First-principles data

Formula & Symmetry & Case & Method & Remark & Calculated band gap Eg [eV] & observed \\
\hline
LuAlB2O6 & C2/c & - & DD-r2SCANH with spin-orbit coupling & - & 9.73 & - \\
LaMg2I7 & Cmcm & - & HSE06+D3 & - & 2.58 & - \\
LaIrH3 & Cmcm & no spin & r2SCAN & - & 0.00 & - \\
CsNbMoO6 & Cc & - & DD-r2SCANH with spin-orbit coupling & - & 4.81 & - \\
BaZnPF & P4/nmm & - & HSE06 & - & 1.24 & - \\
CaTiGeO5 & Cc & - & HSE06 & - & 4.74 & - \\
Hf3Tc2Zn & P-3m1 & - & r2SCAN & - & 0.00 & - \\
NiGe2Se4 & P2/m & - & r2SCAN+rVV10 & - & 0.58 & - \\
Cs2HI3Cl2 & C2/m & - & r2SCAN & - & 2.26 & - \\
CuGe2ICl2 & P-3m1 & - & HSE06 & - & 0.05 & - \\
Rb6HgSe4 & P6_3mc & - & r2SCAN+rVV10 & - & 1.63 & - \\
tetragonal double perovskite barium holmium tantalate & - & - & GW (G0W0 from r2SCAN) & 4f levels left out & 5.60 & - \\
CaSn3As4 & R-3m & - & r2SCAN+rVV10 & - & 0.00 & - \\
K2LiVO4 & I-4 & - & HSE06 & - & 5.57 & - \\
AgWO3(OH)·H2O & P21 & - & r2SCAN+rVV10 & - & 2.18 & - \\
tetragonal niobium oxide phosphate & - & - & DD-r2SCANH with spin-orbit coupling & - & 6.19 & - \\
NaCaYSe3 & Imm2 & - & DD-r2SCANH with spin-orbit coupling & - & 2.97 & - \\
CsInF2 & C2/c & - & HSE06 & - & 3.27 & - \\
ZnCN2 (zinc carbodiimide) & R3m & - & HSE06 & - & 3.99 & ZnCN2 (I-42d): band gap = 4.32 eV (indirect gap) \\
MgCrN2 & R-3m & - & r2SCAN & - & 0.00 & - \\
SrLa4Ti4O15 & P3c1 & - & DD-RSH-CAM with spin-orbit coupling & - & 5.57 & SrLa4Ti4O15 (P-3c1): band gap = 3.82 eV (powder, diffuse reflectance onset) \\
AlSeBr & P2_1/c & - & r2SCAN+rVV10 & - & 4.09 & - \\
Sr2Mg7As6 & P-3m1 & - & r2SCAN+rVV10 & - & 1.50 & - \\
Ba(N3)2 (barium diazide) & C2/m & - & HSE06 & - & 3.82 & - \\
K3PtH6 & P-3m1 & - & HSE06 & - & 0.00 & - \\
MgGa2S4 & I-4 & - & an optimally tuned hybrid with spin-orbit coupling & - & 4.62 & - \\
La2Si6O15 & R-3c & - & r2SCAN & - & 5.60 & - \\
Pt4Se3Br2 & I-4m2 & - & HSE06 & - & 1.37 & - \\
Ba3SbBr3 & Pm-3m & - & HSE06 & - & 1.55 & - \\
Rb2SeI2Cl4 & I4/m & - & DD-RSH-CAM with spin-orbit coupling & - & 2.55 & - \\
Heusler Li2CaSn & - & - & r2SCAN & - & 0.00 & - \\
ScIrGe & Ima2 & - & r2SCAN & - & 0.00 & - \\